rhombohedral TiCrC₂ in R3m, rhombohedral (in the TiMoC₂ lattice) was studied in r2SCAN+rVV10, where its density of states within about 0.2 eV of the Fermi level equals 0.086 states/eV per atom.

AgSbS in C2/m (at 3 GPa) was studied in vdW-DF2, where its theoretical band gap equals 0.00 eV.

Within HSE06, rhombohedral ordered Ga₀.₆Al₀.₄As₀.₈Sb₀.₂ in R3m, rhombohedral is found to have a volume of 24.1 Å³ per atom.

monoclinic ordered CdSe₀.₅S₀.₅ in C2/m, monoclinic was studied in PBEsol, where its volume equals 21.0 Å³ per atom.

Within PBEsol, K2Y2SeS3 in Cm (remark: doubtful: it relaxed to a cell whose proportions differ from the given one's by over 8%) is found to have a bulk modulus of 43 GPa.

Within LDA, tetragonal CaMg₂Al₂ in I4/mmm, tetragonal is found to have a density of states within about 0.2 eV of the Fermi level of 0.467 states/eV per atom.

V3Cr2W7 in Immm (+2.4% biaxial strain in the (100) plane) was studied in r2SCAN, where its volume equals 14.8 Å³ per atom.

monoclinic YScO₄ in Cm, monoclinic (+1% (010) biaxial strain) was studied in SOGGA, where its mean electronic relative permittivity equals 4.614 and its long-wavelength refractive index (mean over directions) equals 2.148.

orthorhombic Ge₂Sc in Fmmm, orthorhombic was studied in r2SCAN+SOC, where its density of states within about 0.4 eV of the Fermi level equals 0.573 states/eV per atom.

When unstrained InP (zinc blende, F-43m) is measured, the highest zone-centre phonon is 302 cm⁻¹ (confocal micro-Raman). rock-salt InP (-1.5% uniaxial deformation along [111]) was studied in GFN1-xTB (tight binding) (remark: without LO-TO splitting), where its top optical phonon equals 240 cm⁻¹.

Within r2SCAN, tetragonal NaAgGa₂S₄ in I4̄, tetragonal (remark: without LO-TO splitting) is found to have a top optical phonon of 366 cm⁻¹.

BaCu2O2 in I41/amd (+4.5% shear strain between [100] and [001]) was studied in r2SCAN+D3(BJ), where its theoretical band gap equals 1.57 eV.